Simulation summary

Crystal; Symmetry; Case; Method; Remark; Result; observed
Ag2GeS3; #36; (010)-oriented surface, film thickness 10.6 Å; HSE06@PBE; -; calculated band gap 2.0 eV; Ag2GeS3 (Cmc21): optical gap = 2.04 eV (extrapolated as for an indirect gap, at an unstated temperature, by diffuse reflectance, on a polycrystalline sample)
SRO; #62; -; DFT (r2SCAN); -; net moment 0.4 μB/atom; saturation moment per atom = 0.28 μB (orthorhombic distorted perovskite (GdFeO3 type), high-field magnetization)
zinc blende indium antimonide; -; -; DFT (r2SCAN); doubtful: the gap is so narrow that the bands may be crossed or inverted; calculated smallest direct gap 0.025 eV; band gap = 0.18 eV (sphalerite, at Γ)
CdZn3S3Se; #8; P_S (site 2 of 6), doped with 8.33% phosphorus; hybrid DFT (HSE06); doubtful; "net spin moment of the cell 0.500 μB; largest spin moment on one atom 0.144 μB"; -
TaZrNb2W2; #51; -; MACE-MPA-0 (machine-learned potential); -; bulk modulus 185 GPa; -
ordered AlP0.5As0.5; #160; -; DFT (PBEsol); -; calculated band gap 1.3 eV; -
wurtzite ZnS; P63mc; (10-10) surface, 9.8 Å film; Stillinger-Weber (force field); -; surface energy 1.0 J/m2; -
SrSnP; #129; (100)-oriented surface, film thickness 4.3 Å; DFT (PBEsol); -; surface energy 0.7 J/m2; -